Calculated properties

| Crystal | Symmetry | Case | experiment | Method | Remark | Result |
|---|---|---|---|---|---|---|
| ordered Si0.5Ge0.5 | Pmma | (001) in-plane biaxial strain of -1.5% | - | PBE | - | cell volume per atom 22 Å3/atom |
| ScAuGe | P63mc | +1% biaxial strain in the (0001) plane, other dimensions held | unstrained ScAuGe (P63mc): resistivity 60 μΩ cm (polycrystal, 300 K) | PBEsol | doubtful | ρ_ph(300 K) in the ab plane 47.92 μΩ·cm; c-axis resistivity due to electron-phonon scattering at 300 K 126.9 μΩ·cm; electron-phonon coupling strength λ 0.198; electronic MFP λ_e (T = 300 K) 37.84 nm |
| C | Fd-3m | +2% biaxial strain in the (001) plane | unstrained C (diamond, Fd-3m): refractive index 2.4195 (at 589 nm); unstrained C (graphite, P63/mmc): size of the birefringence 0.5 (single crystal) | PBEsol | - | zero-frequency electronic refractive index (directional average) 2.436; birefringence n_∥ − n_⊥ relative to the optic axis -0.058 |
| ordered In0.5Sc0.5N | P3m1 | - | - | PBE | - | ΔH_f -0.9 eV per atom |